Q: What does DFT (PBEsol) give for ordered Ge0.25Si0.75 (P3m1) (at 8 gigapascals)?
A: The volumetric change is -7.403 %.

Task: estimate the SevenNet-0 (machine-learned potential) result for ZrVN2 (P4/mmm).
Answer: E_f -1.24 eV per atom

Q: What does vdW-DF-cx give for W2MoO9 (Cmmm)?
A: The modulus of rigidity (Hill average) is 112.0 GPa and the Young's modulus (Voigt–Reuss–Hill average) is 277.2 GPa.

Q: What does DFT (r2SCAN) give for Ga3AlAs3Sb (Amm2)?
A: The cell parameter a is 4.096 Å, the cell length b is 8.191 Å, the c-axis lattice parameter is 11.57 Å, the ρ_calc is 4.986 g/cm³ and the ⟨d_NN⟩ is 2.479 Å.

Task: estimate the DFT (r2SCAN) result for SrCo2As2 (I4/mmm) ([001]–[110] shear strain: +2.25%).
Answer: magnetization M 0.24 μ_B/atom

When unstrained MgO (rocksalt, Fm-3m) is measured, the band gap is 7.5 eV (direct).
Task: estimate the WC result for h-BN-type MgO (uniaxial strain ∥ [0001]: +2.25%).
Answer: calculated smallest direct gap 3.078 eV

Q: What does DFT (PBE) give for In2AlGaAs4 (Pm) (+0.75% biaxial strain in the (010) plane)?
A: The cell parameter a is 6.947 Å, the cell length b is 4.181 Å, the c-axis lattice parameter is 7.353 Å, the ρ_calc is 4.867 g/cm³, the ⟨d_NN⟩ is 2.539 Å and the shortest In–neighbor distance in the first coordination shell is 2.643 Å.

Task: estimate the HSE06@PBE result for a freestanding sheet of GeP (under an in-plane biaxial strain of -1.2%).
Answer: electron affinity 3.58 eV

Task: estimate the DFT (r2SCAN) result for MoSeTe (Pm) (remark: doubtful: it includes the strain energy of another functional's geometry).
Answer: E_f -0.50 eV per atom

Q: What does DFT (LDA) give for CdIn2SiO6 (P4/mmm)?
A: The DOS near E_F (about ±0.2 eV) is 0.206 states/eV per atom.

Task: estimate the DFT (PBE) result for YScNb2O8 (P1) (uniaxial strain ∥ [010]: -1.5%).
Answer: strain energy 1.703 meV atom⁻¹ and longitudinal stress in uniaxial tension (+) or compression (−) -2.930 GPa

Measurements on CuZn (β′, Pm-3m) find a formation enthalpy of -23.45 kJ/mol (298 K).
Task: estimate the DFT (PBEsol) result for CuZn (P4/mmm).
Answer: E_f -0.11 eV per atom

Task: estimate the DFT (PBEsol) result for rocksalt TiC (Fm-3m) (uniaxial strain ∥ [001]: -2%).
Answer: lowest zone-center optical phonon frequency (negative if imaginary) 531.1 1/cm

Experiment gives NiSi (Pnma) a volume of 12.09 Å³/atom (diffraction).
Q: What does PET-OMat-S (machine-learned potential) give for NiSi (P63/mmc)?
A: The mean atomic volume is 12.8 Å³/atom.

Q: What does DFT (PBEsol) give for Ti2SiGe (P-6m2)?
A: The cell parameter a is 3.477 Å, the c-axis lattice parameter is 6.462 Å, the ρ_calc is 4.822 g/cm³ and the ⟨d_NN⟩ is 2.566 Å.

In experiments on CdS (F-43m), the highest zone-centre phonon is 246 cm⁻¹ (film, 4.1 nm, 100 K, in situ resonant Raman).
Task: estimate the DFT (PBE) result for wurtzite CdS (P63mc) (+1.6% biaxial strain in the (0001) plane, other dimensions held) (remark: without LO-TO splitting).
Answer: ω_max(Γ) 270 1/cm

Task: estimate the DFT (PBE) result for BiVTe4 (Cmmm) (at 0.5 GPa).
Answer: magnetization M 0.14 μ_B/atom

Task: estimate the DFT (r2SCAN) result for ordered Sc0.75Al0.25N (Pm) (cell parameters taken from In3AlN4).
Answer: Debye temperature from elastic constants 598.5 K

Q: What does DFT (PBEsol) give for β-Cu2P2O7 (-1% (100) biaxial strain) (remark: not the ground state)?
A: The magnetization M is 0.17 μ_B/atom.

Q: What does PBE0 give for BaTi2SnO6 (P4/mmm)?
A: The calculated band gap is 2.69 eV.

Q: What does DFT (PBEsol) give for Lu2Ni12P7 (P-6) (+4.5% (0001) biaxial strain)?
A: The cell parameter a is 9.316 Å, the c-axis lattice parameter is 3.431 Å, the ρ_calc is 8.186 g/cm³, the ⟨d_NN⟩ is 2.316 Å, the shortest Lu–neighbor distance in the first coordination shell is 2.823 Å and the maximum distance from Lu to its first-shell neighbors is 3.330 Å.

Task: estimate the DFT (PBEsol) result for a freestanding sheet of WTe2 (under an in-plane biaxial strain of -1.5%).
Answer: workfunction 4.31 eV

Q: What does PET-OMat-S (machine-learned potential) give for Al2SbAs (R3m) (-2.4% biaxial strain in the (0001) plane)?
A: The lowest zone-center optical phonon frequency (negative if imaginary) is 57.10 1/cm.

Q: What does DFT (PBEsol) give for Au2In3Bi (R3m)?
A: The DOS near E_F (about ±0.2 eV) is 0.390 states/eV per atom.